compound  symmetry  case  functional  remark  result  lab value
beta-Si3N4  P63/m  (0001) surface, 7.3 Å film  PBE+D3(BJ)  -  computed smallest direct gap 1.784 eV  bulk Si3N4 (γ, spinel, Fd-3m): band gap = 5.05 eV (direct)
2H-SiC  #186  (10-10) surface plane, 10.7 Å thick hydrogen-passivated film  HSE06@PBE  -  ionization energy 5.53 eV  -
cobalt platinum palladium silicide Co2PtPdSi2  #115  copper substitutional on cobalt (CuCo) (site 2 of 2), 25% Cu doping  rSCAN  -  density of states within about 0.4 eV of the Fermi level 0.308 states/eV per atom  -
GaBN2  #156  (11-20) surface plane, film 4.3 angstroms in thickness  r2SCAN+rVV10  -  electron affinity 3.55 eV  -
Sr-Ca-Hg compound Sr2CaHg3  #164  -  r²SCAN  doubtful: it includes the strain energy of another functional's geometry  formation energy -0.58 eV/atom  -
Ga2CO  #156  (11-20) surface plane, film 10.0 angstroms in thickness  r²SCAN  doubtful  density of states within about 0.2 eV of the Fermi level 0.064 states/eV per atom  -
rubidium magnesium yttrium antimonide RbMg4YSb4  #10  -  GGA-PBE  -  computed band gap 0.32 eV  -
Rb8SnGeS8  #216  -  PBEsol+D3(BJ)  doubtful: it includes the strain energy of another functional's geometry  formation energy -1.11 eV/atom  -
Cs2Y2Hg2Se3S3  #8  -  MACE-MPA-0 (machine-learned potential)  -  volume 31.6 Å³/atom  -
Sn4S3Se2Te3  #6  chlorine substitutional on selenium (ClSe) (site 1 of 2), substitution level 1/4  PBE+D3  -  density of states within about 0.4 eV of the Fermi level 0.277 states/eV per atom  -
ZrSnS2Se2  #10  -  PBE+D3(BJ)  doubtful  density of states within about 0.2 eV of the Fermi level 0.154 states/eV per atom  -
Sn2Pb5Si  Pm  -  LDA  -  density of states within about 0.4 eV of the Fermi level 0.167 states/eV per atom; energy of mixing from SnSi3 and SnPb3 in the R3m structure 68.61 meV/atom  -
Ga3AlPAs3  #8  (010) surface plane, film 7.9 angstroms in thickness  HSE06@PBE  -  electron affinity 3.80 eV  -
strontium bismuth oxide SrBi2O6  #162  -  GGA-PBEsol  -  formation energy -1.46 eV/atom  -
Ti3S5Se  -  neutral titanium-site vacancy (VTi) (next to 5 S and 1 Se) in a sheet, 27-atom supercell, referenced to the pure elements  r²SCAN  -  formation energy 6.32 eV  -
tantalum niobium sulfide Ta3NbS8  -  chlorine substitutional on sulfur (ClS) (next to 1 Nb and 2 Ta) in a sheet, substitution level 1/24  GGA-PBEsol  doubtful  work function 5.89 eV  -
MoSSe  #6  -  HSE06@PBE  -  computed band gap 1.14 eV  MoSSe (P3m1): optical gap = 1.78 eV (film, 1 layer, 0 K, photoluminescence of the neutral exciton)
InAlPSb  #160  neutral antimony-site vacancy (VSb), simulation box of 28 atoms  LDA  -  density of states within about 0.4 eV of the Fermi level 0.168 states/eV per atom  -
Sb2Te3  #166  freestanding sheet, 2L  HSE06  -  ionization energy 4.83 eV  -
YScGaAlN4  #10  -  GGA-PBEsol  -  mean electron effective mass 0.14 m_e  -
tungsten aluminum nitride WAlN2  #156  -  MACE-MPA-0 (machine-learned potential)  -  lowest optical phonon at the zone centre (negative if imaginary) 147.0 cm⁻¹  -
SmCd  Pm-3m  -  GGA-PBE  -  lattice constant a 3.905 Å; density 7.329 g/cm³; mean distance to the nearest neighbour 3.382 Å; shortest distance between two atoms 3.382 Å  a = 3.779 Å (CsCl type, 298 K)
vacancy-ordered double perovskite Rb2SnBr6  Fm-3m  -  revPBE+D3(BJ)  -  computed smallest direct gap 1.350 eV  -
rhombohedral CdSnO3  -  -  GGA-PBEsol  doubtful  static dielectric constant 12.4  -